{"formula": "La4Ag2O", "sg": "I4/mmm", "xc": "r2SCAN meta-GGA", "average volume per atom [Å³ per atom]": 27.6}
{"formula": "3R-AgInO2", "xc": "r2SCAN meta-GGA", "average volume per atom [Å³ per atom]": 14.8, "experiment": "volume 14.63 Å³/atom (diffraction)"}
{"formula": "NiSn", "sg": "P6/mmm", "xc": "r2SCAN meta-GGA", "average volume per atom [Å³ per atom]": 17.1, "experiment": "NiSn (P63/mmc): volume 18.18 Å³/atom (diffraction)"}
{"formula": "Pd9MgZn2", "sg": "P-3m1", "xc": "AM05", "average volume per atom [Å³ per atom]": 14.4}
{"formula": "TiGeSi2O8", "sg": "Immm", "case": "-1.6% biaxial strain in the (001) plane", "xc": "r2SCAN+D3(BJ)", "average volume per atom [Å³ per atom]": 8.5}
{"formula": "Na2Se", "sg": "P-3m1", "xc": "rSCAN", "average volume per atom [Å³ per atom]": 31.0, "experiment": "Na2Se (Fm-3m): volume 26.31 Å³/atom (diffraction)"}
{"formula": "HfZrP2S2", "sg": "Imm2", "xc": "PET-MAD-S 1.6 (machine-learned potential)", "average volume per atom [Å³ per atom]": 18.0}
{"formula": "NiSe", "sg": "P4_2/mmc", "xc": "r2SCAN meta-GGA", "average volume per atom [Å³ per atom]": 18.5, "experiment": "NiSe (P63/mmc): volume 15.55 Å³/atom (diffraction)"}
{"formula": "BaSrTe2", "sg": "P4/mmm", "case": "at 3 GPa", "xc": "DFT (PBEsol)", "average volume per atom [Å³ per atom]": 36.3}
{"formula": "K2MnCl5Br", "sg": "I4mm", "xc": "r2SCAN+rVV10", "average volume per atom [Å³ per atom]": 25.1}
{"formula": "Ti2IrN", "sg": "R-3m", "xc": "r2SCAN+SOC", "average volume per atom [Å³ per atom]": 12.3}
{"formula": "Mo5RuCuAl", "sg": "Pmm2", "xc": "HISS", "average volume per atom [Å³ per atom]": 14.3}
{"formula": "Cd3ZnSe3Te", "sg": "Pm", "case": "-0.8% biaxial strain in the (010) plane", "xc": "PET-MAD-S 1.6 (machine-learned potential)", "average volume per atom [Å³ per atom]": 28.5}
{"formula": "SrH2S2", "sg": "P-3m1", "xc": "vdW-DF3-opt2", "average volume per atom [Å³ per atom]": 21.4}
{"formula": "Y6MoO12", "sg": "R-3", "xc": "DFT (PBEsol)", "average volume per atom [Å³ per atom]": 13.2}
{"formula": "CsSnBr3", "sg": "I4/mcm", "xc": "DFT (PBEsol)", "average volume per atom [Å³ per atom]": 37.8}
{"formula": "AgIn3As2Se2", "sg": "P-4m2", "xc": "r2SCAN meta-GGA", "average volume per atom [Å³ per atom]": 28.3}
{"formula": "HgZn3S3Se", "sg": "R3m", "xc": "PET-OMat-S+D3(BJ) (machine-learned potential)", "average volume per atom [Å³ per atom]": 21.7}
{"formula": "MgTaGe", "sg": "P4/nmm", "xc": "MS1", "average volume per atom [Å³ per atom]": 18.4}
{"formula": "PbLaS2F", "sg": "P4/nmm", "xc": "HISS+SOC", "average volume per atom [Å³ per atom]": 24.1}
{"formula": "tetragonal TiIr", "xc": "PET-OMat-S (machine-learned potential)", "average volume per atom [Å³ per atom]": 15.1, "experiment": "volume 15.21 Å³/atom (diffraction)"}
{"formula": "SrW2O6", "sg": "C2/m", "xc": "HISS+SOC", "average volume per atom [Å³ per atom]": 13.8}
{"formula": "Zn4SSe3", "sg": "P-43m", "case": "at 2 GPa", "xc": "DFT (PBEsol)", "average volume per atom [Å³ per atom]": 21.0}
{"formula": "RbBiO2", "sg": "C2/c", "xc": "DFT-LDA", "average volume per atom [Å³ per atom]": 19.5}
{"formula": "Mg3Cu2In", "sg": "P4/mmm", "xc": "r2SCAN meta-GGA", "average volume per atom [Å³ per atom]": 17.7}
{"formula": "PtGe2", "sg": "Pnnm", "xc": "r2SCAN meta-GGA", "average volume per atom [Å³ per atom]": 17.7, "experiment": "volume 17.39 Å³/atom (diffraction)"}
{"formula": "YCu4Ag", "sg": "F-43m", "xc": "PET-OMat-S (machine-learned potential)", "average volume per atom [Å³ per atom]": 15.2}
{"formula": "LaHf2Al4", "sg": "I4/mmm", "xc": "MACE-MPA-0 (machine-learned potential)", "average volume per atom [Å³ per atom]": 20.7}
{"formula": "BaBiO2I", "sg": "Cmcm", "xc": "MACE-MPA-0 (machine-learned potential)", "average volume per atom [Å³ per atom]": 26.2, "experiment": "volume 24.69 Å³/atom (diffraction)"}
{"formula": "MoSnS4", "sg": "I-4", "xc": "PET-OMat-S (machine-learned potential)", "average volume per atom [Å³ per atom]": 32.5}
{"formula": "Ti3Fe2Ni", "sg": "P4/mmm", "xc": "vdW-DF2", "average volume per atom [Å³ per atom]": 13.8}
{"formula": "NbCd3", "sg": "Pm-3m", "xc": "r2SCAN meta-GGA", "average volume per atom [Å³ per atom]": 19.5, "experiment": "volume 18.72 Å³/atom (diffraction)"}